K2PbSb2 (Ibam) by HISS → volume 42 Å3/atom
Ca4AuZn (P4/mmm) by r2SCAN → volume 30 Å3/atom
Ag2CdSiO4 (I-42m) by r2SCAN → volume 14 Å3/atom
rhombohedral ZrSe2 (R-3m) by BEEF-vdW → volume 28 Å3/atom
tetragonal Ga3P2Sb (I-4m2), +1.6% biaxial strain in the (001) plane by PBEsol → volume 23 Å3/atom
Nb5Cr (Cmmm) by PBEsol → volume 16 Å3/atom
wurtzite BeSe (P6_3mc) by SevenNet-l3i5+D3(BJ) (machine-learned potential) → volume 17 Å3/atom
Al6PAs5 (C222), -0.75% biaxial strain in the (001) plane by GFN1-xTB (tight binding) → volume 21 Å3/atom
Mg2Be4S3Se3 (P3m1) by r2SCAN → volume 19 Å3/atom
MgLaAgSi2 (I-4m2) by r2SCAN+rVV10 → volume 20 Å3/atom
tetragonal BeHg2Zn2Se5 (I-4m2) by vdW-DF-cx → volume 24 Å3/atom
orthorhombic Li2MgIr3Ni3Ga3 (Imm2) by PET-OMat-S (machine-learned potential) → volume 13 Å3/atom
orthorhombic Ta5Mo (Cmmm) by MACE-MPA-0 (machine-learned potential) → volume 18 Å3/atom
trigonal ScHfN (P3m1) by PBEsol → volume 15 Å3/atom
rhombohedral Lu2ZnTiO6 (R-3) by LDA → volume 11 Å3/atom
wolframite-type InVO4 (P2/c), +1.5% biaxial strain in the (100) plane by PET-OMat-S (machine-learned potential) → volume 12 Å3/atom [experimental value: unstrained InVO4 (Cmcm): volume 13.53 Å³/atom (diffraction)]